compound & symmetry & case & method & result & observed \\
\hline
PbAg2GeO4 & I222 & - & r2SCAN & calculated smallest direct gap 1.506 eV & - \\
Al4SiC4 & P63mc & -1% uniaxial strain along [0001] & MVS & calculated smallest direct gap 2.272 eV & unstrained Al4SiC4 (hexagonal wurtzite-type Al4SiC4, P63mc): smallest direct gap 3.2 eV (phase modulated spectroscopic ellipsometry) \\
cubic PbSrInSbO$_{6}$ & F$\bar{4}$3m, #216 & fixed PbSrBiSbO$_{6}$ cell & CAM-B3LYP & calculated smallest direct gap 4.823 eV & - \\
PbSbSe₂I & C2/m, no. 12 & at 1.5 GPa & GLLB-SC & calculated smallest direct gap 1.811 eV & - \\
rhombohedral La$_{3}$InTe$_{6}$ & R3m, #160 & - & rev-vdW-DF2 & calculated smallest direct gap 0.742 eV & - \\
cassiterite (tin dioxide) & - & +1.6% [110] uniaxial strain & HISS & calculated smallest direct gap 4.282 eV; strain energy 3.597 meV atom⁻¹; uniaxial stress (+ tensile, − compressive) 6.163 GPa & unstrained SnO2 (P42/mnm): band gap 3.5 eV (approximate) \\
trigonal CaZrWO$_{6}$ & P312, #149 & - & HSE06 & calculated smallest direct gap 5.168 eV & - \\
tetragonal KLaZrSnO$_{6}$ & I$\bar{4}$, #82 & under biaxial strain of -1% in the (110) plane & r2SCAN & calculated smallest direct gap 4.604 eV & - \\
trigonal Fr$_{3}$RbNa$_{2}$BiAs & P3m1, #156 & - & HSE06 & calculated smallest direct gap 0.207 eV & - \\
SnSiN2 & Ima2 & at 10 GPa & GLLB-SC & calculated smallest direct gap 1.719 eV & - \\
cubic Ba$_{4}$As$_{2}$S & Fd$\bar{3}$m, #227 & fixed Ba$_{4}$P$_{2}$S cell & HSE06 & calculated smallest direct gap 1.528 eV & - \\
rhombohedral Bi$_{2}$Se$_{2}$Te & R3m, #160 & under biaxial strain of +1% in the (0001) plane & HSE06+D3 & calculated smallest direct gap 0.747 eV; strain energy 1.525 meV atom⁻¹; mean biaxial stress (tension positive) 0.801 GPa & unstrained Bi2Se2Te (alloy, R-3m): band gap 0.25 eV (ARPES at 10-80 K) \\